First-principles data

r2SCAN+D4 run on As2TeSeS in P1 finished: V/N = 29.3 Å³/atom
DFT-PBEsol run on NaRh6Ge4 in P-6m2 finished: net spin moment = 0.00 μB per atom
DFT (r2SCAN) run on GdNi5 in P6/mmm finished: net spin moment = 0.87 μB per atom [experiment: saturation moment per atom 1.02 μB (CaCu5 type)]
r2SCAN+D4 run on PSI2Cl in Pnma finished: theoretical electronic band gap = 1.86 eV
DFT (r2SCAN) run on EuHg2 in P6/mmm finished: maximum local moment m_max = 6.91 μ_B, net magnetization = 0.00 T, absolute value of the spin polarization at EF = 0.0 %, energy change from FM to the most stable non-FM ordering = -8 meV per magnetic atom
r2SCAN+U run on MnFe2TcO6 in R32 finished: ρ_calc = 5.62 g cm⁻³, signed distance to the hull of all other phases (positive above) = 42 meV per atom
PBEsol+DMFT at 600 K, paramagnetic run on Ca2RuO4 in Cmce finished: correlation-induced mass enhancement calculated with DMFT = 2.8, DMFT Sommerfeld coefficient Cel/T per formula unit = 46.8 mJ/(mol K²), largest instantaneous local magnetic moment along one axis from DMFT = 1.85 μ_B, DMFT long-time local moment along one axis in the paramagnetic state, maximum over sites = 1.2 μ_B, DMFT gap in the paramagnetic phase = 0.0 eV
DFT-PBE run on TlBSe3 in Cc finished: net spin moment = 0.00 μB per atom
DFT (r2SCAN) run on CsMgAuSe2 in Cccm finished: theoretical electronic band gap = 2.56 eV
hybrid DFT (HSE06) run on NaSrBi in F-43m finished: theoretical Eg (direct) = 1.51 eV
DFT (r2SCAN) run on MgB4O7 (magnesium tetraborate) in Pmn21 finished: ρ_calc = 3.07 g cm⁻³, signed distance to the hull of all other phases (positive above) = 83 meV per atom, cohesive energy = 6.47 eV per atom
DFT (r2SCAN) run on Nd2(O2)3 in P6/m finished: ρ_calc = 4.98 g cm⁻³, signed distance to the hull of all other phases (positive above) = 331 meV per atom
r2SCAN+U run on CdFeSc4O8 in F-43m finished: ρ_calc = 4.49 g cm⁻³, signed distance to the hull of all other phases (positive above) = 32 meV per atom
hybrid DFT (HSE06) run on CsNaPtSb2 in Cmcm finished: theoretical Eg (direct) = 1.16 eV
DFT (r2SCAN) run on SrNiPd4Ge3 in Cmcm finished: net spin moment = 0.00 μB per atom
r2SCAN+rVV10 run on TaTe4 (tantalum tetratelluride) in P4/mcc finished: theoretical electronic band gap = 0.00 eV [experiment: band gap 0 eV (metallic, no gap)]